DFT results

Task: estimate the PBE result for BaNaCuO2 (C2/c).
Answer: volume 18.1 Å³ per atom

Task: estimate the MS2 result for Sn substituting for Sb in SbNbO4 (Pna21) (25% Sn).
Answer: net μ_spin per cell 1 μ_B and largest local spin magnetic moment μ_spin 0.402 μ_B

Q: What does rigid-ion Morse (force field) give for the (100) surface of TiSiO4 (Cmmm) (6.2 Å film)?
A: The γ_surf is 1.76 J m⁻².

Q: What does PBEsol give for Zn₃Hg₂MgO₆ (C2)?
A: The formation energy per atom is -1.24 eV atom⁻¹.

Task: estimate the PBEsol result for Cd_Na in NaSi₂N₃ (Cmc2₁) (25% Cd doping) (remark: doubtful).
Answer: net μ_spin per cell 0.250 μ_B and largest local spin magnetic moment μ_spin 0.075 μ_B

Task: estimate the PW91 result for a (110)-oriented film of TiCo (~8 Å thick, outermost Ti replaced by Zr).
Answer: E_vac − E_F 3.11 eV

Q: What does PBE+D3(BJ) give for neutral V_Sn in PtSnHfSe₆ (P3m1) (36 atoms/cell) (remark: doubtful: the moment doesn't fit the electron count, so bands are partly filled on this k-mesh)?
A: The net μ_spin per cell is 0.665 μ_B and the largest local spin magnetic moment μ_spin is 0.143 μ_B.

Q: What does HSE06 give for neutral Te_S in a sheet of Ga₆Te₃SeS₂ (36 atoms/cell)?
A: The calculated width of the largest electronic gap close to E_F is 2.006 eV and the calculated ε(lowest unoccupied) − ε(highest occupied) is 2.006 eV.

Task: estimate the PBE result for a (100)-oriented film of SnAg₃ (~7 Å thick, outermost Ag replaced by Cu) (remark: doubtful).
Answer: DOS within ~0.2 eV of E_F 0.432 states/eV per atom

Q: What does HSE06 give for an atomically thin sheet of VTiTe₄ (P2/m) (1 monolayer)?
A: The largest local spin magnetic moment μ_spin is 1.774 μ_B.

Experiment gives Al3Hf2 (Fdd2) a = 9.529, b = 13.763, c = 5.522 Å (on the paper's own axes).
Task: estimate the r2SCAN result for Al₃Hf₂ (Fdd2).
Answer: cell parameter a 9.479 Å, unit-cell edge length b 13.75 Å and c-axis lattice parameter 5.494 Å

Q: What does PBEsol give for neutral V_N (next to 3 Mo and 3 W) in ordered W₀.₂₅Mo₀.₇₅N (P6̄m2) (32 atoms/cell)?
A: The average nearest-neighbor outward relaxation at the defect site is -0.015 Å and the maximum change in position of a host atom is 0.026 Å.

Q: What does r2SCAN give for an atomically thin sheet of MoSeTe?
A: The electron effective mass is 0.55 m₀.

Task: estimate the LDA result for the (1 0 1) face of Co₂B (I4/mcm) (6.4 Å thick film) (remark: doubtful: it includes the strain energy of another functional's geometry).
Answer: γ_surf 3.64 J m⁻²

Q: What does MACE-MPA-0 (machine-learned potential) give for neutral V_O (3-fold site) in monoclinic HfO₂ (P2₁/c) (supercell of 24 atoms, under oxygen-rich conditions)?
A: The formation enthalpy is 6.19 eV.

Task: estimate the PBE result for the (110) surface of ZrTiSi4 (F222) (8.6 Å film).
Answer: DOS within ~0.2 eV of E_F 0.631 states/eV per atom

Task: estimate the PBE result for the (1 0 0) face of TaTiSi₂ (Immm) (8.9 Å thick film).
Answer: γ_surf 2.00 J m⁻²

Task: estimate the rVV10 result for the (1 0 0) face of ordered W₀.₆Mo₀.₄Si₂ (C2/m) (8.3 Å thick film).
Answer: E_vac − E_F 4.62 eV

Q: What does PBE+D3(BJ) give for SnSSe (Cm)?
A: The volume is 24.0 Å³ per atom.

Q: What does HSE06 give for the (0 1 0) face of TaLuO₄ (Pc) (5.0 Å thick film)?
A: The calculated minimum direct band gap is 5.697 eV.

Task: estimate the RPBE result for the (0 0 1) face of Ti₇C₂N₅ (C2/m) (13.2 Å thick film).
Answer: DOS within ~0.2 eV of E_F 0.355 states/eV per atom

Q: What does MACE-MPA-0 (machine-learned potential) give for ordered YSc₀.₅Al₀.₅N₂ (R3m)?
A: The arithmetic mean of the Voigt and Reuss shear moduli is 104.9 GPa, the E_Hill is 264.7 GPa, the elastic constant C11 is 332.9 GPa, the elastic constant C12 is 131.2 GPa, the elastic constant C13 is 90.13 GPa and the elastic constant C33 is 374.9 GPa.

Q: What does r2SCAN+rVV10 give for ordered Ta₀.₂₅Nb₀.₇₅As₀.₅P₀.₅ (Pmm2)?
A: The DOS within ~0.4 eV of E_F is 0.231 states/eV per atom.

Q: What does PBEsol give for the (010) surface of La2FeO2S2 (C2/m) (7.8 Å film)?
A: The net spin moment is 0.57 μB per atom.